tetragonal Ba3MgAg2 in P4/mmm, using the Ca3MgAg2 cell parameters | DFT-r2SCAN | resistivity times mean free path, ρλ (along c): 12.03 10⁻¹⁶ Ω m²
orthorhombic TiV2Ga3 in Cmmm | DFT (LDA) | volume: 14 Å³/atom
MnP-type nickel germanide | rev-vdW-DF2 | volume: 14 Å³/atom [experiment: volume = 13.40 Å³/atom (diffraction)]
Ta2O3 in C2/c | DFT-PBEsol (remark: doubtful) | electron-phonon coupling constant λ: 0.200 | electrons' mean free path at 300 K: 6.836 nm
Al3NSb2 in I-4m2 | DFT-r2SCAN | density of states within about 0.2 eV of the Fermi level: 0.096 states/eV per atom
orthorhombic CsRbLi4P2 in Pmm2 | DFT-HSE06 | volume: 24 Å³/atom
CsRbHOCl in P1, +0.75% biaxial strain in the (001) plane | DFT-PBEsol | volume: 27 Å³/atom
cubic BNbO4 in F-43m | AM05 | lowest optical phonon at the zone centre (negative if imaginary): 50.56 cm⁻¹ | mean electronic relative permittivity: 2.818 | long-wavelength refractive index (mean over directions): 1.679 | birefringence (extraordinary less ordinary index): 0.000
monoclinic ScAgSSe in Cm | optPBE-vdW | calculated smallest direct gap: 1.524 eV
trigonal Ta4TiC2N3 in P3m1 | DFT-HSE06 | formation energy: -0.9 eV/atom
monoclinic BiTeS2 in C2 | optB86b-vdW | hole mass (harmonic mean over directions): 0.534 m_e
monoclinic PdTeO4 in C2/c | DFT-HSE06 | calculated band gap: 2.2 eV
orthorhombic HfRhPdAg in Pmmm | DFT-r2SCAN | formation energy: -0.6 eV/atom
B2 ScCu in Pm-3m | PET-OMAD-S (machine-learned potential) (remark: without LO-TO splitting) | highest zone-center phonon: 195 cm-1
trigonal HgB2C8P8 in P-3m1 | HSE06+D3(BJ) | calculated smallest direct gap: 1.305 eV
monoclinic Zr3TiSe2Te6 in P2/m | rVV10 | lowest optical phonon at the zone centre (negative if imaginary): 31.28 cm⁻¹
orthorhombic Cd5Hg2S6Se in Imm2, -1% [100] uniaxial strain | DFT-HSE06 (remark: without LO-TO splitting) | highest zone-center phonon: 292 cm-1
tetragonal Ga2AlP2Sb in I-4m2 | DFT-PBEsol | lowest optical phonon at the zone centre (negative if imaginary): 63.12 cm⁻¹
rhombohedral HgZn3Se2Te2 in R3m, +1% [1-100] uniaxial strain | r²SCAN+D3(BJ) (remark: doubtful: the gap is so narrow that the bands may be crossed or inverted) | calculated band gap: 0.0 eV
monoclinic Hf2N2AtBr in C2/c | r²SCAN+D3(BJ) | formation energy: -1.8 eV/atom
Mo3Sb in Pm-3n | DFT-r2SCAN | density of states within about 0.2 eV of the Fermi level: 0.567 states/eV per atom
triclinic CH2N4 in P1, at a pressure of 4 GPa | rVV10 | lattice constant a: 3.292 Å | lattice constant b: 4.417 Å | lattice constant c: 4.859 Å | density: 1.897 g/cm³ | mean distance to the nearest neighbour: 1.174 Å | shortest distance from N to its first shell of neighbours: 1.068 Å [experiment: CH2N4 (P1): a = 3.725, b = 4.773, c = 4.936 Å (293 K, X-ray diffraction, on the paper's own axes)]
monoclinic MgZnCd2Te4 in Cm, -3% (010) biaxial strain | evGW0@PBEsol | calculated smallest direct gap: 1.807 eV
rhombohedral YAl3O6 in R3, +0.75% [0001] uniaxial strain | DFT-PBEsol | static dielectric constant: 14
orthorhombic scandium tantalate in Pnc2 | RPA@r²SCAN | formation energy: -3.4 eV/atom
rhombohedral ScAuS2 in R3m | DFT-r2SCAN | volume: 21 Å³/atom
K3InNb2O8 in P-3m1 | MACE-MPA-0 (machine-learned potential) | formation energy: -2.3 eV/atom
tetragonal NaLiRaSnSe4 in I-4 | DFT-PBEsol (remark: without LO-TO splitting) | highest zone-center phonon: 337 cm-1
trigonal AgCuF6 in P312 | r²SCAN+D4 | volume: 12 Å³/atom
tetragonal Ba2CuAuO4 in P4/mmm, ε_biax = -3% in the (100) plane, all other strains zero | DFT-HSE06 | lowest optical phonon at the zone centre (negative if imaginary): 77.30 cm⁻¹
rhombohedral Nb3WS8 in R-3m | BEEF-vdW | density of states within about 0.4 eV of the Fermi level: 0.524 states/eV per atom | shear modulus (Hill average): 18.00 GPa | Young's modulus (Hill average): 44.95 GPa | elastic constant C11: 135.1 GPa | elastic constant C12: 23.58 GPa | elastic constant C13: 4.23 GPa
orthorhombic La2AlSi in Amm2 | MS0 | density of states within about 0.2 eV of the Fermi level: 0.847 states/eV per atom | mean Fermi velocity: 2.713 10⁵ m/s